Computed values

Calculations on calcite-type ScBO3 in R-3c with vdW-DF-cx (remark: doubtful) yield a hole mass (harmonic mean over directions) of 1.701 m_e. With SCAN, we obtain for ScTiN2 in P4/mmm a volume of 10 Å³ per atom. Calculations on rhombohedral InAlN2 in #160 ((0001) biaxial strain, ε = +1.6%) with PBEsol yield a lowest optical phonon at the zone centre (negative if imaginary) of 142.5 cm⁻¹, a mean lattice thermal conductivity at 300 K of 66.19 W/(m K), a lattice thermal conductivity across the c axis at 300 K of 70.69 W/(m K), a lattice thermal conductivity along the c axis at 300 K of 57.20 W/(m K) and a mean lattice thermal conductivity at 300 K with a single isotope of each element of 66.85 W/(m K). Calculations on AlB2-type vanadium diboride in #191 with PBEsol yield a resistivity times mean free path, ρλ (in the basal plane) of 7.581 10⁻¹⁶ Ω m² and a resistivity times mean free path, ρλ (along c) of 6.304 10⁻¹⁶ Ω m². With LDA, we obtain for rhombohedral TaNbMoC2 in #160 a density of states within about 0.2 eV of the Fermi level of 0.503 states/eV per atom. Calculations on Al in Fm-3m with AM05 yield a density of states within about 0.2 eV of the Fermi level of 0.382 states/eV per atom, a mean Fermi velocity of 14.96 10⁵ m/s, a shear modulus (Hill average) of 38.06 GPa, a Young's modulus (Hill average) of 99.51 GPa, an elastic constant C11 of 126.9 GPa and an elastic constant C12 of 65.60 GPa. As measured, it has a shear modulus of 26.1 GPa, a Young's modulus of 70 GPa (bulk), a C11 of 108 GPa (fcc, single crystal, 298 K) and a C12 of 60.41 GPa (single crystal, 298 K). With LDA, we obtain for CsCl-type CaTl in #221 a density of states within about 0.2 eV of the Fermi level of 0.479 states/eV per atom and a mean Fermi velocity of 9.117 10⁵ m/s. Calculations on trigonal TaInN2 in #156 with MACE-MPA-0 (machine-learned potential) (remark: doubtful: it relaxed to a cell whose proportions differ from the given one's by over 8%) yield a volume of 19 Å³ per atom. With PET-OMAD-S (machine-learned potential), we obtain for tetragonal CSi7 in #115 a shear modulus (Hill average) of 59.12 GPa, a Young's modulus (Hill average) of 149.3 GPa, an elastic constant C11 of 189.2 GPa, an elastic constant C12 of 51.18 GPa, an elastic constant C13 of 72.39 GPa and an elastic constant C33 of 174.5 GPa. With r2SCAN, we obtain for EuGe2-type calcium disilicide in #164 a resistivity times mean free path, ρλ (in the basal plane) of 33.05 10⁻¹⁶ Ω m², a resistivity times mean free path, ρλ (along c) of 58.53 10⁻¹⁶ Ω m² and an energy relative to the R-3m structure of 17.82 meV/atom. Calculations on Föppl-structure dilithium peroxide (P = 3 GPa) with PW91 yield a calculated smallest direct gap of 2.295 eV. When LiO (P63/mmc) at ambient pressure is measured, the optical gap is 3.0 eV (powder, 295 K, UV/Vis diffuse reflectance). With GW (G0W0 from PBE), we obtain for zinc-blende boron nitride (-1.5% uniaxial deformation along [110]) a calculated band gap of 5.9 eV. Experimentally, unstrained BN (cubic, F-43m) has a band gap of 6.0 eV (uncertainty 0.5 eV, X-ray emission spectra). With PBEsol, we obtain for W3Mo2 in I4/mmm a resistivity at 300 K of 6 μΩ cm. Calculations on cubic potassium hydride in #225 with HSE06@PBE yield a calculated smallest direct gap of 4.479 eV. Calculations on B20 PtAl in #198 (P = 1.5 GPa) with PBEsol yield a density of states within about 0.2 eV of the Fermi level of 0.163 states/eV per atom. Calculations on A15 Mo3Ir (cell parameters taken from Nb3Ir) with PBEsol (remark: doubtful) yield a density of states within about 0.2 eV of the Fermi level of 1.268 states/eV per atom. With PBE0, we obtain for tetragonal CdZnTe2 in #115 (cell parameters taken from HgZnTe2) a calculated smallest direct gap of 2.485 eV. Calculations on NaNbS2 in P63/mmc with PET-OMAD-S (machine-learned potential) (remark: without LO-TO splitting) yield a top optical phonon of 398 cm⁻¹. With r2SCAN, we obtain for orthorhombic TaW3 in #65 a lowest optical phonon at the zone centre (negative if imaginary) of 96.40 cm⁻¹. Calculations on cubic La3ScN in #221 with MACE-MPA-0 (machine-learned potential) yield a lowest optical phonon at the zone centre (negative if imaginary) of 56.08 cm⁻¹. With PBEsol, we obtain for delafossite copper indium oxide (P = 6 GPa) (remark: without LO-TO splitting) a top optical phonon of 697 cm⁻¹. Measurements on CuInO2 (3-layer polytype, R-3m) at ambient pressure find a highest zone-centre phonon of 678 cm⁻¹ (powder, Raman). Calculations on cubic MgZnSn in #216 with TPSS yield a density of states within about 0.2 eV of the Fermi level of 0.243 states/eV per atom and a mean Fermi velocity of 9.063 10⁵ m/s. With PET-OMAD-S (machine-learned potential), we obtain for RuAl in R-3m a bulk modulus of 205 GPa. When RuAl (Pm-3m) is measured, the bulk modulus is 208 GPa (polycrystal, experimental column of Table 8). With PBEsol on HSE06 bands with spin–orbit coupling, we obtain for tetragonal Ca3BN3 in #123 ((001) biaxial strain, ε = -2.4%) an electron mobility at 300 K (mean over directions) of 116.7 cm²/(V s), an electron mobility at 300 K (in the strained plane, on average) of 107.2 cm²/(V s) and an electron mobility at 300 K (normal to the strained plane) of 135.6 cm²/(V s).